According to PET-OMAD-S (machine-learned potential), MgCdIn4S8 (F-43m) has a bulk modulus of 68 GPa. At the PBEsol level, MoSi2-type Zr2Pd (I4/mmm, tetragonal) shows a bulk modulus of 135 GPa. In the lab, GeS (Pnma) shows a bulk modulus of 40.7 GPa (alpha-SnS type). According to rev-vdW-DF2, α-germanium monosulfide has a bulk modulus of 32 GPa. When Rh (Fm-3m) is measured, the bulk modulus is 270.4 GPa (measurement temperature between 1 and 300 K). At the PBEsol level, Rh (Fm-3m) shows a bulk modulus of 292 GPa. At the MACE-MPA-0 (machine-learned potential) level, Al5 As5 P1 Sb1 (Cm, monoclinic) shows a bulk modulus of 70 GPa. At the PET-OMat-S (machine-learned potential) level, Ge1 Ni3 Ru1 Si3 (Pm, monoclinic) shows a bulk modulus of 172 GPa. At the MACE-MPA-0 (machine-learned potential) level, As2 Co1 V1 (Pmn2_1, orthorhombic) shows a bulk modulus of 129 GPa. According to SevenNet-l3i5 (machine-learned potential), Co1 Ge2 Pd1 Si2 (R-3m, rhombohedral) has a bulk modulus of 103 GPa. According to SevenNet-l3i5 (machine-learned potential), Ag1 In1 O1 (Cmme, orthorhombic) (remark: doubtful: it relaxed to a cell whose proportions differ from the given one's by over 8%) has a bulk modulus of 48 GPa. According to r²SCAN, Cs2 Te3 (Cmc2_1, orthorhombic) has a bulk modulus of 11 GPa. According to PET-MAD-S 1.6 (machine-learned potential), S10 Ta3 V1 (Pm, monoclinic) (remark: doubtful: it relaxed to a cell whose proportions differ from the given one's by over 8%) has a bulk modulus of 18 GPa. At the PET-OMat-S (machine-learned potential) level, MoRuSiGe (Pmm2) shows a bulk modulus of 200 GPa. At the PET-OMat-S (machine-learned potential) level, Co6 Cu1 Ni1 (Pm, monoclinic) shows a bulk modulus of 181 GPa. According to PET-OMAD-S (machine-learned potential), B3 Ga1 P4 (P-43m, cubic) has a bulk modulus of 136 GPa. According to optB88-vdW, ordered In0.5Al0.5N (P3m1, trigonal) has a bulk modulus of 150 GPa. At the MACE-MPA-0 (machine-learned potential) level, Cd1 Ge1 O6 Pb1 Zn1 (R3, rhombohedral) shows a bulk modulus of 134 GPa. According to CHGNet 0.3.0 (machine-learned potential), cesium germanium trichloride (CsGeCl3) (Pm-3m, cubic) (using the CsGeBr3 cell parameters) has a bulk modulus of 21 GPa. At the SevenNet-l3i5+D3(BJ) (machine-learned potential) level, H4 Mg1 O4 Zn1 (C2/m, monoclinic) shows a bulk modulus of 60 GPa. At the LDA level, platinum(IV) sulfide (PtS2) (P-3m1, trigonal) shows a bulk modulus of 88 GPa. According to PET-OMat-S (machine-learned potential), Be3 Cd1 S2 Se2 (R3m, rhombohedral) has a bulk modulus of 66 GPa. As measured, Sb2Se3 (Pnma) has a bulk modulus of 30 GPa (powder, pressure-volume equation of state). At the rev-vdW-DF2 level, rhombohedral antimony triselenide shows a bulk modulus of 38 GPa. As measured, Ge (Fd-3m) has a bulk modulus of 77.2 GPa (isothermal). According to LDA, germanium (Ge) has a bulk modulus of 73 GPa. According to MACE-MPA-0 (machine-learned potential), Ni1 Pd1 Si2 (Pm, monoclinic) has a bulk modulus of 153 GPa. According to EAM (force field), Pd1 Pt5 (P-6m2, hexagonal) has a bulk modulus of 262 GPa.